Computed values

We ran PBEsol on Ba2O8IBr3 (C2) and found that its volume is 19.3 Å³ per atom. We ran SevenNet-l3i5 (machine-learned potential) on CdZn3O4 (R3m) (-2.4% biaxial strain in the (11-20) plane) and found that its volume is 13.2 Å³ per atom. When zirconium disulphide (#166) (-3% (0001) biaxial strain) is calculated with rev-vdW-DF2, the volume is 22.1 Å³ per atom. When molybdenum monophosphide (#62) is calculated with PBEsol, the volume is 14.2 Å³ per atom. When MoP (P-6m2) is measured, the volume is 14.35 Å³/atom (diffraction). We ran HISS on InZnTiHf (#99) and found that its volume is 18.4 Å³ per atom. When In3Ga3SSe5 (Cm) (+1.5% biaxial strain in the (001) plane) is calculated with SevenNet-0+D3(BJ) (machine-learned potential), the volume is 27.4 Å³ per atom. When zinc aluminum selenide (#111) is calculated with r2SCAN, the volume is 23.9 Å³ per atom. In the lab, ZnAl2Se4 (I-4) shows a volume of 23.58 Å³/atom (diffraction). We ran PBEsol on hafnium lead carbide MAX phase (+1.5% (0001) biaxial strain) and found that its volume is 17.9 Å³ per atom. When ScAuCo4 (F-43m) is calculated with r2SCAN, the volume is 13.3 Å³ per atom. When BaMgSi3 (I-4m2) is calculated with AM05, the volume is 21.5 Å³ per atom. When Ti3N4 (C2/m) is calculated with r2SCAN, the volume is 10.7 Å³ per atom. When Sc4InN5 (I4/m) is calculated with HISS+SOC, the volume is 11.4 Å³ per atom. When Ge5C3 (#8) (+1% (001) biaxial strain) is calculated with PBEsol, the volume is 14.4 Å³ per atom. We ran BEEF-vdW on hexagonal SnNi3 (+2.4% axial strain in the [1-100] direction) and found that its volume is 13.3 Å³ per atom. As measured, unstrained SnNi3 (P63/mmc) has a volume of 12.89 Å³/atom (diffraction). We ran PBEsol on Bi2Co2VTi (#115) and found that its volume is 17.3 Å³ per atom. When Al2RuNi (#119) is calculated with MACE-MPA-0 (machine-learned potential), the volume is 13.0 Å³ per atom.